DFT-HSE06 gives SrInAsO (space group R3m) a calculated bandgap of 1.57 eV.
DD-r2SCANH with spin-orbit coupling predicts that cubic barium lead hafnium oxide (BaPbHf₂O₆) (space group Fm-3m, No. 225) has a calculated bandgap of 4.53 eV.
DD-r2SCANH with spin-orbit coupling predicts that CsGaI4 (space group I-4) has a calculated bandgap of 4.39 eV.
r2SCAN+rVV10 predicts that KNa2Li2Bi4 (space group P4/mmm) has a calculated bandgap of 0.00 eV.
DFT-r2SCAN gives rhombohedral radium bismuth tantalum oxide (Ra₂BiTaO₆) (space group R-3, No. 148) a calculated bandgap of 3.10 eV.
DFT-r2SCAN gives monoclinic sodium calcium magnesium fluoride (Na₂CaMgF₆) (space group P2₁/c, No. 14) a calculated bandgap of 7.72 eV.
DFT-HSE06 predicts that orthorhombic cesium manganese telluride (Cs₂MnTe₂) (space group Ibam, No. 72) has a calculated bandgap of 3.16 eV.
DFT-PBEsol gives tetragonal platinum cadmium indium silicide (Pt₄CdInSi) (space group P4/mmm, No. 123) a calculated bandgap of 0.00 eV.
evGW0 gives Sb2S3 (space group P21/m) a calculated bandgap of 1.59 eV. When Sb2S3 (stibnite, Pnma) is measured, the band gap is 1.72 eV.
DFT-HSE06 gives rhombohedral gallium aluminum antimonide (GaAlSb₂) (space group R3m, No. 160) a calculated bandgap of 1.05 eV.
DFT-HSE06 predicts that rhombohedral AlGeS₃ (space group R-3, No. 148) has a calculated bandgap of 2.78 eV.
r2SCAN+rVV10 predicts that Cs2Hg5Cd (space group Amm2) has a calculated bandgap of 0.00 eV.
DFT-HSE06 predicts that trigonal Mg₄CuAsS₃ (space group P3m1, No. 156) has a calculated bandgap of 1.19 eV.
DFT-HSE06 gives orthorhombic TaCaNaSe₂S₂ (space group Pnma, No. 62) a calculated bandgap of 3.15 eV.
DFT-r2SCAN gives tetragonal Mg-Ni-Pt-Sn compound Mg₂NiPtSn₂ (space group P-4m2, No. 115) a calculated bandgap of 0.00 eV.
DD-RSH-CAM with spin-orbit coupling gives cubic potassium dichloroiodate(I) (space group Pa-3, No. 205) a calculated bandgap of 4.90 eV.
DFT-r2SCAN predicts that orthorhombic In₃AsS₃ (space group Amm2, No. 38) has a calculated bandgap of 0.95 eV.
GW (G0W0@r2SCAN) predicts that rhombohedral RbCdN₃O₆ (space group R3, No. 146) has a calculated bandgap of 5.74 eV.
DFT-HSE06 predicts that monoclinic lanthanum bismuth sulfide (LaBi₃S₆) (space group P2₁/c, No. 14) has a calculated bandgap of 2.10 eV.
HSE06+D3 predicts that alpha-zirconium nitride chloride has a calculated bandgap of 2.94 eV. When ZrNCl (R-3m) is measured, the band gap is 2.5 eV.
DFT-PBEsol predicts that hexagonal indium molybdenum sulfide (InMoS₂) (space group P-6m2, No. 187) has a calculated bandgap of 0.00 eV.
DFT-r2SCAN predicts that hexagonal bismuth mononitride (space group P6₃/mmc, No. 194) has a calculated bandgap of 0.00 eV.
r2SCAN+rVV10 gives trigonal TiBF (space group P-3m1, No. 164) a calculated bandgap of 0.00 eV.
DFT-HSE06 gives trigonal potassium tantalum tungsten oxide (K₂Ta₂WO₉) (space group P3m1, No. 156) a calculated bandgap of 3.17 eV.
r2SCAN+rVV10 gives orthorhombic sodium tin trichloride (space group Pnma, No. 62) a calculated bandgap of 3.74 eV.
r2SCAN+rVV10 predicts that orthorhombic sodium calcium yttrium oxide (NaCa₂YO₄) (space group Pmmm, No. 47) has a calculated bandgap of 4.13 eV.
DFT-HSE06 predicts that tetragonal NH₄AgMoS₄ (space group I-4, No. 82) has a calculated bandgap of 2.02 eV.
G0W0 with spin-orbit coupling gives rhombohedral lithium strontium phosphide (Li₄SrP₂) (space group R-3m, No. 166) a calculated bandgap of 2.09 eV.
DFT-HSE06 gives CsCuC2 (space group P42/mmc) a calculated bandgap of 2.75 eV.
DFT-r2SCAN gives trigonal potassium strontium copper phosphide (KSrCu₂P₂) (space group P-3m1, No. 164) a calculated bandgap of 0.00 eV.
DFT-HSE06 gives γ-germanium monoselenide (space group P6₃mc, No. 186) a calculated bandgap of 0.27 eV. As measured, GeSe (P63mc) has an optical gap of 0.5 eV (nanostructure, doped, 295 K, synchrotron FTIR absorbance).
DFT-PBE gives cubic osmium titanium silicide (Os₂TiSi) (space group Fm-3m, No. 225) a calculated bandgap of 0.00 eV.